{"compound": "CuAuSn", "space_group": "I4/mmm", "method": "WC+SOC", "electronic DOS in a window of about ±0.2 eV centered on the Fermi energy [states/eV per atom]": 0.326}
{"compound": "K2PtCl6-type WRb2Cl6", "method": "optB86b-vdW", "electronic DOS in a window of about ±0.2 eV centered on the Fermi energy [states/eV per atom]": 1.164}
{"compound": "half-Heusler MgAuSn", "space_group": "F-43m", "method": "PBE", "electronic DOS in a window of about ±0.2 eV centered on the Fermi energy [states/eV per atom]": 0.350, "mean magnitude of the group velocity on the Fermi surface [10⁵ m/s]": 9.782, "G_H [GPa]": 27.07, "Young's modulus (Voigt–Reuss–Hill average) [GPa]": 71.64, "C11 [GPa]": 96.56, "C12 [GPa]": 53.00}
{"compound": "NaYBi6", "space_group": "P4/mmm", "system": "at 6 GPa", "method": "LDA", "electronic DOS in a window of about ±0.2 eV centered on the Fermi energy [states/eV per atom]": 0.447}
{"compound": "cubic TaMg7", "space_group": "Fm-3m", "system": "+1% axial strain in the [001] direction", "method": "PBE", "remark": "doubtful", "electronic DOS in a window of about ±0.2 eV centered on the Fermi energy [states/eV per atom]": 0.399}
{"compound": "monoclinic WMn3P2As2", "space_group": "Pm", "system": "ε_biax = +1.2% in the (001) plane", "method": "LDA", "electronic DOS in a window of about ±0.2 eV centered on the Fermi energy [states/eV per atom]": 0.658, "spin polarisation of the electronic states near the Fermi level [%]": -11.02, "highest spin moment of any atom [μ_B]": 1.851}
{"compound": "cubic SnNb3", "space_group": "Pm-3m", "method": "r2SCAN", "electronic DOS in a window of about ±0.2 eV centered on the Fermi energy [states/eV per atom]": 0.948}
{"compound": "tetragonal Zr4CSb4", "space_group": "I4/mmm", "method": "PBEsol", "electronic DOS in a window of about ±0.2 eV centered on the Fermi energy [states/eV per atom]": 0.849}
{"compound": "B2 RuAl", "space_group": "Pm-3m", "method": "rVV10", "electronic DOS in a window of about ±0.2 eV centered on the Fermi energy [states/eV per atom]": 0.838, "mean magnitude of the group velocity on the Fermi surface [10⁵ m/s]": 5.304}
{"compound": "orthorhombic Nb3TaN4", "space_group": "Imm2", "system": "ε_biax = +2.4% in the (001) plane", "method": "PBEsol", "electronic DOS in a window of about ±0.2 eV centered on the Fermi energy [states/eV per atom]": 0.193, "ΔE vs. the undeformed cell [meV atom⁻¹]": 24.76, "⟨σ_∥⟩ (tension positive) [GPa]": 15.31}
{"compound": "monoclinic CrMo3N4", "space_group": "P2/m", "method": "PBE", "electronic DOS in a window of about ±0.2 eV centered on the Fermi energy [states/eV per atom]": 0.546, "spin polarisation of the electronic states near the Fermi level [%]": -1.94, "highest spin moment of any atom [μ_B]": 0.212}
{"compound": "cubic ZnNi4Zr", "space_group": "F-43m", "method": "PBE", "electronic DOS in a window of about ±0.2 eV centered on the Fermi energy [states/eV per atom]": 0.615}
{"compound": "orthorhombic SnZrCo2H6", "space_group": "Amm2", "system": "spin polarization neglected", "method": "optB86b-vdW", "electronic DOS in a window of about ±0.2 eV centered on the Fermi energy [states/eV per atom]": 0.489}
{"compound": "TiCrAlC", "space_group": "P-3m1", "method": "PBE", "electronic DOS in a window of about ±0.2 eV centered on the Fermi energy [states/eV per atom]": 0.481}
{"compound": "CoNbSe4", "space_group": "P-6m2", "method": "LDA", "electronic DOS in a window of about ±0.2 eV centered on the Fermi energy [states/eV per atom]": 0.760}
{"compound": "trigonal Ni2CoSi6", "space_group": "P-3m1", "system": "ε_biax = -4.5% in the (0001) plane", "method": "PBEsol", "electronic DOS in a window of about ±0.2 eV centered on the Fermi energy [states/eV per atom]": 0.156, "ΔE vs. the undeformed cell [meV atom⁻¹]": 69.46, "⟨σ_∥⟩ (tension positive) [GPa]": -20.54}
{"compound": "orthorhombic CuZn", "space_group": "Pmma", "method": "PBE", "electronic DOS in a window of about ±0.2 eV centered on the Fermi energy [states/eV per atom]": 0.258, "mean magnitude of the group velocity on the Fermi surface [10⁵ m/s]": 11.68}
{"compound": "Co", "space_group": "Fm-3m", "method": "PBE", "electronic DOS in a window of about ±0.2 eV centered on the Fermi energy [states/eV per atom]": 1.191, "mean magnitude of the group velocity on the Fermi surface [10⁵ m/s]": 3.683, "spin polarisation of the electronic states near the Fermi level [%]": -74.41, "G_H [GPa]": 98.90, "Young's modulus (Voigt–Reuss–Hill average) [GPa]": 255.3, "C11 [GPa]": 282.9, "experimental value": "Young's modulus = 199.7 GPa (β (fcc), 298 K), C11 = 225 GPa (298 K); Co (P63/mmc): shear modulus = 77 GPa (polycrystal, 298 K)"}
{"compound": "tetragonal CuO", "space_group": "P4_2/mmc", "method": "optB88-vdW", "electronic DOS in a window of about ±0.2 eV centered on the Fermi energy [states/eV per atom]": 0.548, "mean magnitude of the group velocity on the Fermi surface [10⁵ m/s]": 2.975}
{"compound": "tetragonal InH2F", "space_group": "P4/mmm", "method": "r2SCAN", "electronic DOS in a window of about ±0.2 eV centered on the Fermi energy [states/eV per atom]": 0.057}
{"compound": "FePtGa2", "space_group": "P4/mmm", "method": "PBE", "remark": "doubtful", "electronic DOS in a window of about ±0.2 eV centered on the Fermi energy [states/eV per atom]": 0.292}
{"compound": "ZrTiN2", "space_group": "R-3m", "system": "-1.6% biaxial strain in the (0001) plane", "method": "PBE", "electronic DOS in a window of about ±0.2 eV centered on the Fermi energy [states/eV per atom]": 0.371}
{"compound": "tetragonal CrNbN2", "space_group": "P4/mmm", "system": "-1.5% axial strain in the [100] direction", "method": "LDA", "electronic DOS in a window of about ±0.2 eV centered on the Fermi energy [states/eV per atom]": 0.454, "mean magnitude of the group velocity on the Fermi surface [10⁵ m/s]": 5.912, "spin polarisation of the electronic states near the Fermi level [%]": 0.02, "highest spin moment of any atom [μ_B]": 1.976}
{"compound": "orthorhombic Ti2WTaSi4", "space_group": "Pmm2", "method": "PBE", "electronic DOS in a window of about ±0.2 eV centered on the Fermi energy [states/eV per atom]": 0.446}